{"compound": "h-BaTiO3", "system": "-2% [1-100] uniaxial strain", "method": "PBE", "volume [Å³/atom]": 13.3, "experiment": "unstrained BaTiO3 (P63/mmc): volume = 13.21 Å³/atom (296 K, diffraction)"}
{"compound": "Zr2NO", "space_group": "R-3m", "method": "revTPSS", "remark": "doubtful: it includes the strain energy of another functional's geometry", "energy of formation [eV/atom]": -2.20}
{"compound": "LiCaGa", "space_group": "P-6m2", "system": "on the lattice of LiCaSn", "method": "r²SCAN", "remark": "without LO-TO splitting", "top optical phonon [cm-1]": 312}
{"compound": "NaScMn2O6", "space_group": "I-42m", "method": "PBE", "remark": "not the ground state", "volume [Å³/atom]": 10.0}
{"compound": "Nb2Mo4Co7", "space_group": "R3m", "method": "PW91", "remark": "doubtful: it includes the strain energy of another functional's geometry", "energy of formation [eV/atom]": -0.06}
{"compound": "zinc-blende CdS", "space_group": "F-43m", "system": "-3% biaxial strain in the (111) plane", "method": "Stillinger-Weber (force field)", "volume [Å³/atom]": 23.7, "experiment": "unstrained CdS (F-43m): volume = 24.81 Å³/atom (diffraction)"}
{"compound": "rock salt SiC", "space_group": "Fm-3m", "method": "LAK", "density of states within about 0.2 eV of the Fermi level [states/eV per atom]": 0.105}
{"compound": "orthorhombic KNbO3", "method": "PBE", "volume [Å³/atom]": 13.4, "experiment": "volume = 12.94 Å³/atom (diffraction)"}